Q: What does the study of a defect (r²SCAN, along one configuration coordinate) give for the Mg$_\text{Y}$ defect in Ba$_{3}$Y$_{2}$O$_{6}$ [I4/mmm]?
A: The full width at half height of the defect luminescence band at 300 K is 0.66 eV and the Huang–Rhys parameter S of the defect center is 25.9.

Q: What does r2SCAN meta-GGA give for the (321) facet of V$_{7}$Ge [Pm$\bar{3}$]?
A: The work function is 3.85 eV.

Q: What does HSE06 hybrid DFT give for Mg$_{2}$VO$_{3}$ [C2/m]?
A: The largest local moment is 2.19 Bohr magnetons, the spontaneous magnetization is 0.00 T and the magnetic energy difference ΔE = E$_{other}$ − E$_{FM}$ (lowest-energy other order) is -212 meV per magnetic atom.

Q: What does r²SCAN+rVV10 give for Li4Mg [R-3m]?
A: The equilibrium crystal shape (ECS) elongation is 1, the Wulff shape flatness is 1.069, the area fraction of the dominant facet family in the Wulff shape is 38 %, the weighted surface energy of the Wulff shape is 0.60 J m-2, the 5 nm particle formation energy is 0.089 eV per atom and the sphericity of the Wulff shape is 0.95.

Q: What does DD-RSH-CAM with spin-orbit coupling give for TlSe-type thallium indium sulfide [I4/mcm]?
A: The computed excess of the smallest direct bandgap over the fundamental bandgap at the DD-RSH-CAM level is 0.00 eV.

Experiment gives Zn2GeO4 (R-3) a band gap of 4.68 eV.
Task: estimate the HSE06 hybrid DFT result for Zn$_{2}$GeO$_{4}$ (zinc orthogermanate) [P4$_{1}$22].
Answer: computed band gap E$_{g}$ 3.74 eV

Task: estimate the HSE06 hybrid DFT result for Pr2C2Te [C2/c] (remark: 4f moments left out).
Answer: magnetic moment 0.00 μ_B/atom

Q: What does DFT (PBEsol) give for the (104) facet of La$_{4}$Ir [Pbcm]?
A: The surface energy σ is 0.80 J m-2.

Task: estimate the r2SCAN meta-GGA result for Hf4GaC2 [Cmcm].
Answer: formation enthalpy -0.83 eV per atom

Q: What does HSE06 hybrid DFT give for the neutral V$_\text{O}$ defect in Ag$_{2}$GaAlO$_{4}$ [Pc]?
A: The total magnetic moment difference (cell with one vacancy minus perfect cell) is 0.00 Bohr magnetons.

Q: What does r²SCAN+rVV10 give for RhIn15Ga16Sb32 [C2]?
A: The cell volume per atom is 31.1 Å3/atom.

Experimentally, PdSe2 (Pbca) has a volume of 21.20 Å³/atom (diffraction).
Q: What does RPBE give for verbeekite (palladium diselenide) (compare: elements)?
A: The V$_{RPBE}$ is 22.60 Å3/atom and the RPBE enthalpy of formation ΔH$_{f}$ at 0 K is -0.203 eV per atom.